Computed values

Calculations on Sr2TiZrO6 [P4/mmm, #123] (at 4.5 GPa) with PET-OMAD-S (machine-learned potential) yield a V/N of 12.6 A^3/atom.
Calculations on beta-tin Ge [I41/amd] with r2SCAN yield a V/N of 18.6 A^3/atom. In experiments on Ge (Fd-3m), the volume is 22.63 Å³/atom (diffraction).
Calculations on Ga4Al2SbPAs4 [C2] (-1% biaxial strain in the (001) plane) with PBEsol yield a V/N of 23.0 A^3/atom.
With r2SCAN, we obtain for IrCu [P-1, #2] a D(E) averaged from about 0.2 eV below to about 0.2 eV above E_F of 1.167 states/eV per atom.
With r2SCAN, we obtain for anatase HfO2 [I41/amd] (remark: doubtful) a m_h* (harmonic average over directions) of 1.086 mₑ.
Calculations on tetradymite-type Sb2SeTe2 [R-3m, #166] (+2.25% biaxial strain in the (0001) plane) with PBE+D3(BJ) yield a unit-cell edge length a of 4.282 Å, a unit-cell parameter c of 28.58 Å, a crystallographic density D_x of 6.340 g/cm^3, an average nearest-neighbor distance ⟨d_NN⟩ of 3.008 Å, a min. Sb–1NN distance of 3.006 Å and a longest Sb bond length in the first coordination shell of 3.014 Å. Experiment gives unstrained Sb2SeTe2 (rhombohedral tetradymite, R-3m) a = 4.178, c = 29.896 Å (300 K, hexagonal setting, powder XRD).
With HSE06@PBE, we obtain for Al3GaO6 [R3] a calculated direct gap E_g,dir of 6.360 eV. In experiments on Al3GaO6 (alloy, R-3c), the band gap is 7.88 eV (film, XPS energy-loss onset).
With PBEsol, we obtain for LiBiZr2S6 [Pmm2, #25] a calculated bandgap of 1.11 eV.